BEEF-vdW gives AlB2-type CrB2 in P6/mmm a ΔE$_f$ of -0.36 eV/atom. In experiments on CrB2 (P6/mmm), the formation enthalpy is -119.4 kJ/mol (298 K, solute-solvent drop calorimetry).